{"formula": "A15 V3Sn", "case": "+0.5% (001) biaxial strain", "xc": "PET-OMat-S (machine-learned potential)", "cell volume per atom [Å^3/atom]": 15, "experiment": "unstrained V3Sn (Pm-3n): volume 15.35 Å³/atom (diffraction)"}
{"formula": "vacancy-ordered double perovskite caesium hexachloroplatinate", "xc": "PBE", "cell volume per atom [Å^3/atom]": 30, "experiment": "volume 29.41 Å³/atom (diffraction)"}
{"formula": "GeSi5N8", "sg": "I-4", "xc": "SevenNet-l3i5 (machine-learned potential)", "cell volume per atom [Å^3/atom]": 10}
{"formula": "reidite (zirconium orthosilicate)", "case": "+1% (001) biaxial strain", "xc": "SevenNet-0+D3(BJ) (machine-learned potential)", "cell volume per atom [Å^3/atom]": 10, "experiment": "unstrained ZrSiO4 (I41/a): volume 10.09 Å³/atom (diffraction)"}
{"formula": "Al2 O6 Sr1 Ti1", "sg": "I-42m", "xc": "rigid-ion Morse (force field)", "remark": "doubtful: it relaxed to a cell whose proportions differ from the given one's by over 8%", "cell volume per atom [Å^3/atom]": 11}
{"formula": "rutile-type tungsten dioxide", "case": "+1.6% (001) biaxial strain", "xc": "PBEsol", "cell volume per atom [Å^3/atom]": 11, "experiment": "unstrained WO2 (P21/c): volume 11.09 Å³/atom (diffraction)"}
{"formula": "Dy2 Fe1 Rh2 Sn5", "sg": "Cmc2_1", "xc": "PBE", "cell volume per atom [Å^3/atom]": 21}
{"formula": "cubic strontium hafnate", "xc": "PET-OMat-S (machine-learned potential)", "cell volume per atom [Å^3/atom]": 14}